In the lab, LaIrSi3 (I4mm) shows a volume of 18.04 Å³/atom (diffraction). At the MACE-MPA-0 (machine-learned potential) level, LaIrSi3 (space group I4mm, tetragonal) shows a V/N of 18.3 Å^3/atom.
At the PBEsol level, BAlP2 (space group P-4m2, tetragonal) shows a V/N of 15.7 Å^3/atom.
According to PBE+U, Rb3Ni2ZnF9 (space group P4/mmm, tetragonal) has a V/N of 14.3 Å^3/atom.
According to PW91, rock-salt LaO (space group Fm-3m) has a V/N of 17.3 Å^3/atom.
According to MACE-MPA-0 (machine-learned potential), HfSi2N3 (space group I4/mmm, tetragonal) has a V/N of 10.5 Å^3/atom.
At the PBEsol level, Mg2CdZnS4 (space group P4/mmm) shows a V/N of 17.7 Å^3/atom.
At the PET-OMat-S+D3(BJ) (machine-learned potential) level, Al2PAs (space group Pm, monoclinic) (-0.8% uniaxial strain along [010]) shows a V/N of 21.4 Å^3/atom.
As measured, TiO2 (P42/mnm) has a volume of 10.39 Å³/atom (300 K, diffraction). At the rigid-ion Morse (force field) level, rutile (TiO2) shows a V/N of 10.5 Å^3/atom.